DFT results

* CdCr2Se4 spinel: PBEsol cell parameter a 10.69 angstrom, calculated density 5.795 g/cm3, mean nearest-neighbor separation 2.529 angstrom; vs experiment: a = 10.755 Å (spinel), density = 5.702 g/cm³ (spinel, X-ray density)
* rhombohedral CrGaO3 (#155), biaxially strained by +2.25% in the (0001) plane: PBE largest single-site spin moment (m_max) 2.953 μ_B
* rhombohedral ScCl3 (#148), biaxially strained by +4.5% in the (0001) plane: r2SCAN+rVV10 (remark: without LO-TO splitting) highest optical phonon frequency at Γ 333 cm-1
* rhombohedral Sn5S2Se3 (#166): LDA volume per atom 25 Å3/atom
* trigonal CdZnS2 (#156), +2.4% biaxial (0001) strain at constant perpendicular cell length: mBJ theoretical direct band gap 2.872 eV
* face-centered cubic Ni: r2SCAN density of states N(E) averaged over approximately EF ± 0.2 eV 1.383 states/eV per atom, mean Fermi speed 3.315 10⁵ m/s, spin polarisation in the vicinity of the Fermi level -79.68 %, largest single-site spin moment (m_max) 0.752 μ_B; vs experiment: ordered moment = 0.6 μB (for Ni, reduced to saturation at 0 K)
* monoclinic ZrTi3O8 (#6), +2% uniaxial deformation along [100]: GW (G0W0 from PBE) theoretical energy band gap 4.9 eV
* monoclinic MgCd2ZnSe4 (#8): r2SCAN theoretical direct band gap 1.573 eV